Calculated properties

Crystal & Functional & ρ [g/cm³] & avg. NN distance rNN [Å] & a-axis length [Å] & Mean distance between the scandium site and the 4 closest atoms [Å] & experiment \\
\hline
half-Heusler ScNiSb & r²SCAN & 6.645 & 2.635 & 6.085 & 2.635 & a = 6.07 Å (X-ray diffraction) \\